formula & symmetry & system & theory & remark & result & measured \\
\hline
Ti4Al3 & Cmmm & Zn substituting for Al, 1 in 12 & AM05 & - & D(E) averaged from about 0.4 eV below to about 0.4 eV above E_F 0.734 states/eV per atom & - \\
Ti3MoRh2(110) surface & #123 & 8.8 Å thick & LDA & doubtful: it includes the strain energy of another functional's geometry & E_surf 2.6 J/m2 & - \\
LiNb3O8 & #14 & - & r2SCAN & - & volume per atom 11 Å^3/atom & volume = 11.39 Å³/atom (diffraction) \\
AuCu & #51 & Ga_Au center, 1 in every 16 substituted & SG4 & doubtful: it includes the strain energy of another functional's geometry & energy of substitution -0.4 eV & - \\
SrIrRhO6 & #149 & - & r2SCAN & - & D(E) averaged from about 0.4 eV below to about 0.4 eV above E_F 0.506 states/eV per atom; spin polarisation near the Fermi level 28.56 %; highest spin magnetic moment among all atomic sites 0.842 Bohr magnetons & - \\
WAl5 & #182 & La_W center, with 25% lanthanum & r2SCAN & - & a 4.904 Å; c-axis length 9.680 Å; mean distance between the dopant and its 12 nearest neighbours 3.240 Å; relative variation of the volume per atom 11.21 % & - \\
YSc3BiTe3 & Amm2 & - & LDA & - & D(E) averaged from about 0.4 eV below to about 0.4 eV above E_F 0.622 states/eV per atom; mixing energy relative to Sc4BiTe3 and Y4BiTe3 in the Cmmm structure 8.926 meV/atom & - \\
Y3Cu4Zn2(010) surface & #12 & 4.3 Å thick & SevenNet-l3i5 (machine-learned potential) & - & E_surf 0.9 J/m2 & - \\
Y5CS5 & P-1 & neutral Y vacancy (site 3 of 3), 33-atom cell & PBEsol & - & D(E) averaged from about 0.4 eV below to about 0.4 eV above E_F 0.064 states/eV per atom & - \\
Ti3MoRh(001) surface & #63 & 6.6 Å thick & PET-MAD-S 1.6 (machine-learned potential) & - & E_surf 2.5 J/m2 & - \\
ordered WSe0.5Te1.5 & #8 & free-standing 2D crystal, 1 ML & MVS & doubtful & electron affinity 3.6 eV & - \\
Bi2Sb4S3Te6 & #8 & free-standing 2D crystal, 2-layer & PET-OMat-S+D3(BJ) (machine-learned potential) & - & cleavage energy 0.4 J/m2 & - \\
Y4Co4InGa & P4/m & - & PBEsol+SOC & doubtful & magnetization M 0.1 μB/atom & - \\
ordered In0.625Ga0.375S & #8 & - & rev-vdW-DF2 & - & formation energy -0.6 eV per atom & - \\
TiSe2 & - & sheet & HSEsol & - & calculated energy separation between the highest filled and lowest empty states 0.103 eV & - \\
antiperovskite Sc3InN & - & - & r2SCAN & - & a 4.464 Å & a = 4.448 Å (cubic) \\
Al2PSb & Pmc21 & Pb substituting for Al (site 2 of 2), 1 in 16 & HSE06 & doubtful: it includes the strain energy of another functional's geometry & energy of substitution 1.9 eV & - \\
Ru4Rh3 & P63/m & - & PET-OMat-S (machine-learned potential) & - & compression modulus 274 GPa & - \\
Zr2PbO2 & #139 & - & MACE-MPA-0 (machine-learned potential) & - & formation energy -2.1 eV per atom & - \\
NbIrCo2 & #123 & V_Co× center, 32-atom host supercell & BLYP & - & D(E) averaged from about 0.4 eV below to about 0.4 eV above E_F 0.953 states/eV per atom & - \\
YScAl2O6 & Pmn21 & - & PBEsol & - & relative permittivity ε_r (electronic contribution, averaged over directions) 4.300; mean long-wavelength refractive index 2.074 & - \\
Ca2HgBr6 & C2/m & neutral Hg-on-Ca antisite, 27-atom cell, from the pure elements & MACE-MPA-0+D3(BJ) (machine-learned potential) & - & formation energy E_f 5.0 eV & - \\
Sc3PdNi2 & #123 & - & HSE06 & - & D(E) averaged from about 0.2 eV below to about 0.2 eV above E_F 0.505 states/eV per atom & - \\
Cs2ClF & #123 & - & PBEsol & - & frequency of the highest optical mode at Γ in the computed cell 148.8 cm^-1 & - \\
NbRuCu(110) surface & #107 & 9.1 Å thick & r²SCAN+D3(BJ)-ATM & - & E_surf 2.4 J/m2 & - \\
Rh2NiAl3 & #123 & - & OFR2 & - & D(E) averaged from about 0.4 eV below to about 0.4 eV above E_F 0.388 states/eV per atom & - \\
211 MAX phase Nb2AlC & - & Bi_Nb center, 1 in every 16 substituted & N12 & - & D(E) averaged from about 0.4 eV below to about 0.4 eV above E_F 0.410 states/eV per atom & - \\
PtTe & P63/mmc & (10-10) surface, 3.7 Å film & r2SCAN & - & average nearest-neighbour interatomic distance 2.745 Å; z_max − z_min of the slab's atomic positions 2.064 Å; closest atom–atom distance 2.745 Å & - \\
WMo3S2Te6 & #8 & V_Mo× center (site 3 of 3), 24-atom cell, chemical potentials of the pure elements & rev-vdW-DF2 & doubtful: it includes the strain energy of another functional's geometry & formation energy E_f 3.0 eV & - \\
MgAg2AsS4 & #82 & V_As× center, 32-atom cell, chemical potentials of the pure elements & PET-OMAD-S (machine-learned potential) & - & formation energy E_f 2.1 eV & - \\
TaRu3 & #194 & - & r2SCAN & - & formation energy -0.2 eV per atom & - \\
ordered In0.5Al0.5S(100) surface & #5 & 15.0 Å thick & optB88-vdW & - & ionisation energy 4.8 eV & - \\